DFT results

DFT-PBE predicts that a substitutional silver impurity at the copper site in ScCu₂ (#139) (1 in every 18 substituted) has an a of 3.327 angstrom, a unit-cell edge length c of 8.427 angstrom, a ⟨d⟩ from the doped site to its 10 NNs of 2.789 angstrom and a change in average atomic volume of 1.480 %.
PBE+D3(BJ) gives a substitutional bromine impurity at the tellurium site (site 1 of 4) in BiSbSeTe₂ (#8) (1 in every 12 substituted) an a of 7.377 angstrom, a cell parameter along the b axis of 4.319 angstrom, a unit-cell edge length c of 19.48 angstrom, a ⟨d⟩ from the doped site to its 3 NNs of 3.068 angstrom and a change in average atomic volume of 0.342 %.
DFT-PBE predicts that C54-TiSi₂ has an a of 4.807 angstrom, a cell parameter along the b axis of 8.269 angstrom, a unit-cell edge length c of 8.557 angstrom, a density of 4.064 g/cm3, a mean nearest-neighbor separation of 2.541 angstrom and a minimum distance between any two atoms of 2.533 angstrom. In the lab, TiSi2 (Fddd) shows a = 4.8, b = 8.268, c = 8.552 Å (diffraction, on the paper's own axes) and a density of 4 g/cm³ (orthorhombic).
DFT (r2SCAN) predicts that CsAg₃S₂ (#12) has an a of 16.14 angstrom, a cell parameter along the b axis of 4.325 angstrom, a unit-cell edge length c of 9.121 angstrom, a density of 5.893 g/cm3, a mean nearest-neighbor separation of 2.686 angstrom and a conventional unit cell angle β of 112.9 deg. In experiments on it, a = 16.175, b = 4.325, c = 8.98 Å (Guinier powder X-ray diffraction, on the paper's own axes).
rev-vdW-DF2 predicts that a substitutional phosphorus impurity at the tellurium site in WMoSe₃Te (#156) (1 in every 4 substituted) has an a of 3.345 angstrom, a unit-cell edge length c of 13.18 angstrom, a ⟨d⟩ from the doped site to its 3 NNs of 2.426 angstrom and a change in average atomic volume of -1.799 %.
DFT-PBE predicts that a substitutional cadmium impurity at the indium site (site 1 of 2) in AgCuIn₂Te₄ (#82) (1 in every 8 substituted) has an a of 6.409 angstrom, a unit-cell edge length c of 12.76 angstrom, a ⟨d⟩ from the doped site to its 4 NNs of 2.836 angstrom and a change in average atomic volume of -0.700 %.
DFT-PBE predicts that a substitutional arsenic impurity at the silicon site in ScZnSi (#187) (1 in every 12 substituted) has an a of 4.028 angstrom, a unit-cell edge length c of 3.737 angstrom, a ⟨d⟩ from the doped site to its 3 NNs of 2.387 angstrom and a change in average atomic volume of 5.959 %.
DFT-PBE gives BaZnBO₃F (#174) an a of 5.111 angstrom and a unit-cell edge length c of 4.355 angstrom. Experimentally, it has a = 5.066 Å.
DFT-PBEsol predicts that a substitutional phosphorus impurity at the silicon site (site 8 of 12) in GeSi₃ (#156) (1 in every 48 substituted) has an a of 3.867 angstrom, a unit-cell edge length c of 25.41 angstrom, a ⟨d⟩ from the doped site to its 4 NNs of 2.350 angstrom and a change in average atomic volume of -0.270 %.
DFT-PBEsol gives SrCd₂P₂ (#12) an a of 7.462 angstrom, a cell parameter along the b axis of 4.310 angstrom, a unit-cell edge length c of 7.185 angstrom, a density of 5.380 g/cm3, a mean nearest-neighbor separation of 2.708 angstrom and an average distance d_avg from Sr to the 6 nearest atoms of 3.079 angstrom.
DFT-PBEsol gives Hf substituting for Zr (site 3 of 3) in Zr5C2N3 (R-3m) (20% Hf) an a of 3.248 angstrom, a unit-cell edge length c of 39.77 angstrom, a ⟨d⟩ from the doped site to its 6 NNs of 2.241 angstrom and a change in average atomic volume of -0.740 %.
DFT (r2SCAN) predicts that epsilon-HfH₂ has an a of 3.468 angstrom and a unit-cell edge length c of 4.297 angstrom. In the lab, HfH2 (I4/mmm) shows a = 3.478, c = 4.361 Å (diffraction).